{"formula": "MgBrI", "sg": "P3m1", "xc": "HSE06@PBE", "calculated band gap [eV]": 4.18}
{"formula": "rubidium aluminate (RbAlO₂)", "sg": "Fd3̄m", "case": "+3% biaxial strain in the (110) plane, other dimensions held", "xc": "DFT-PBE", "mean distance to the nearest neighbour [Å]": 2.188, "shortest distance from Al to its first shell of neighbours [Å]": 1.780, "longest distance from Al to its first shell of neighbours [Å]": 1.804}
{"formula": "BaZnC₂O₆", "sg": "R3̄m", "xc": "DFT-PBEsol", "elastic constant C13 [GPa]": 48.96, "elastic constant C33 [GPa]": 92.24, "elastic constant C44 [GPa]": 12.33, "Poisson's ratio (Hill average)": 0.354, "longitudinal speed of sound in a polycrystal [km/s]": 5.243, "transverse speed of sound in a polycrystal [km/s]": 2.495}
{"formula": "InAl₂Sb₃", "sg": "P3m1", "xc": "DFT-r2SCAN", "hole mass (harmonic mean over directions) [m_e]": 0.155}
{"formula": "KZnInH6", "sg": "P-6m2", "xc": "DFT-r2SCAN", "formation energy [eV/atom]": 0.16}
{"formula": "CuO", "sg": "P42/mmc", "case": "+2% biaxial strain in the (001) plane", "xc": "DFT-PBE", "volume [Å³/atom]": 11.6, "experimental value": "unstrained CuO (C2/c): volume 10.13 Å³/atom (diffraction)"}
{"formula": "Co3NiFe4", "sg": "Im-3m", "case": "-4.5% uniaxial strain along [001]", "xc": "DFT-r2SCAN", "net magnetic moment [μB/atom]": 2.28}
{"formula": "rutile tin dioxide", "sg": "P4₂/mnm", "xc": "BLYP", "calculated smallest direct gap [eV]": 0.385, "experimental value": "band gap 3.5 eV (rutile)"}
{"formula": "CsCl-type LiPb", "xc": "PBE+D3(BJ)", "volume [Å³/atom]": 21.2, "experimental value": "volume 21.84 Å³/atom (diffraction)"}
{"formula": "MnCoS", "sg": "F4̄3m", "xc": "WC", "net magnetic moment [μB/atom]": 1.33}
{"formula": "YGaAlN₃", "sg": "Cm", "xc": "HSE06@PBE", "calculated smallest direct gap [eV]": 3.778}
{"formula": "Hf₂CS₂", "sg": "I4/mmm", "xc": "DFT-PBE", "calculated band gap [eV]": 0.00}
{"formula": "Zn₅S₃SeTe", "sg": "Imm2", "case": "-1.5% biaxial strain in the (001) plane", "xc": "DFT-PBEsol", "volume [Å³/atom]": 21.2}
{"formula": "TiSSe", "sg": "P3̄m1", "xc": "rev-vdW-DF2", "bulk modulus [GPa]": 40}
{"formula": "BaSr₂Cl₆", "sg": "P6̄", "xc": "SCAN", "calculated smallest direct gap [eV]": 5.109}
{"formula": "In3AlGa2P6", "sg": "P31m", "case": "+2% biaxial strain in the (0001) plane", "xc": "GW (G₀W₀@PBE)", "calculated smallest direct gap [eV]": 1.516}
{"formula": "orthorhombic potassium niobate", "case": "+1.5% shear strain between [100] and [010]", "xc": "DFT-PBEsol", "remark": "without LO-TO splitting", "highest zone-center phonon frequency [cm-1]": 575, "experimental value": "unstrained KNbO3 (orthorhombic perovskite, Amm2): highest zone-centre phonon 600 cm⁻¹ (ceramic, 300 K, Raman)"}
{"formula": "GeSi11", "sg": "P3m1", "xc": "SevenNet-l3i5 (machine-learned potential)", "volume [Å³/atom]": 20.7}
{"formula": "In₂GaAlO₆", "sg": "R3", "case": "+0.75% uniaxial strain along [0001]", "xc": "DFT-PBE", "lattice constant a [Å]": 5.223, "lattice constant c [Å]": 14.34, "density [g/cm³]": 6.211, "mean distance to the nearest neighbour [Å]": 1.986, "shortest distance from In to its first shell of neighbours [Å]": 2.127, "longest distance from In to its first shell of neighbours [Å]": 2.328}
{"formula": "calcite-type indium borate", "xc": "HSE06@PBE", "calculated smallest direct gap [eV]": 5.137}
{"formula": "Zr2SiAs", "sg": "Pmn21", "xc": "DFT-PBEsol", "volume [Å³/atom]": 17.9}
{"formula": "Mg₂ZnO₃", "sg": "Immm", "case": "+2% biaxial strain in the (010) plane", "xc": "GW (G₀W₀@PBEsol)", "calculated band gap [eV]": 4.39}
{"formula": "Al5NP3As", "sg": "Imm2", "xc": "GFN1-xTB (tight binding)", "shear modulus (Hill average) [GPa]": 34.55, "Young's modulus (Hill average) [GPa]": 89.39, "Poisson's ratio (Hill average)": 0.294, "Vickers hardness (empirical estimate) [GPa]": 5.216, "longitudinal speed of sound in a polycrystal [km/s]": 6.617, "transverse speed of sound in a polycrystal [km/s]": 3.576}
{"formula": "Ba₂TiSnO₆", "sg": "P4/mmm", "case": "+2.4% uniaxial strain along [001], other dimensions held", "xc": "HSEsol", "calculated smallest direct gap [eV]": 3.104}
{"formula": "Hf₃Co₃Ge₂Si", "sg": "P6̄", "xc": "DFT-PBEsol", "density [g/cm³]": 11.24, "mean distance to the nearest neighbour [Å]": 2.495, "lattice constant a [Å]": 6.274, "lattice constant c [Å]": 3.839, "mean distance from the Hf site to its 7 nearest neighbours [Å]": 2.718}
{"formula": "3R-MoTe2", "sg": "R3m", "xc": "DFT (LDA)", "remark": "doubtful", "hole mass (harmonic mean over directions) [m_e]": 1.562}
{"formula": "Mg₂CdIn₂SiO₈", "sg": "Cm", "case": "-1.6% biaxial strain in the (001) plane", "xc": "DFT-r2SCAN", "longest distance from Si to its first shell of neighbours [Å]": 1.788, "strain normal to the (001) plane [%]": 2.001}
{"formula": "CoIrPAs", "sg": "Pmm2", "xc": "DFT-r2SCAN", "density [g/cm³]": 10.39, "mean distance to the nearest neighbour [Å]": 2.365, "lattice constant a [Å]": 3.521, "lattice constant b [Å]": 5.349, "lattice constant c [Å]": 6.060, "mean distance from the Ir site to its 8 nearest neighbours [Å]": 2.533}
{"formula": "SnSiS₄", "sg": "C2", "xc": "DFT-PBEsol", "calculated band gap [eV]": 1.63}
{"formula": "scandium aluminate (ScAlO₃)", "sg": "R32", "xc": "DFT-PBEsol", "lattice constant a [Å]": 5.068, "lattice constant c [Å]": 13.57, "density [g/cm³]": 3.959, "mean distance to the nearest neighbour [Å]": 1.956, "shortest distance from Al to its first shell of neighbours [Å]": 1.911, "longest distance from Al to its first shell of neighbours [Å]": 1.993, "experimental value": "ScAlO3 (perovskite, Pnma): density 4.28 g/cm³"}
{"formula": "AlGaN2", "sg": "P-6m2", "xc": "PBE+D3(BJ)", "density [g/cm³]": 3.429, "mean distance to the nearest neighbour [Å]": 1.824, "lattice constant a [Å]": 3.160, "lattice constant c [Å]": 6.986, "mean distance from the Ga site to its 3 nearest neighbours [Å]": 1.824}
{"formula": "Ga₂NI", "sg": "P6̄m2", "xc": "DFT-r2SCAN", "calculated band gap [eV]": 0.00}